First-principles data

We ran MACE-MPA-0 (machine-learned potential) on FePt2Ni (P4/mmm) and found that its atomic volume is 14 Å3/atom.
Measurements on InP (F-43m) find a volume of 25.41 Å³/atom (diffraction). We ran SevenNet-l3i5 (machine-learned potential) on wurtzite indium monophosphide (#186) and found that its atomic volume is 26 Å3/atom.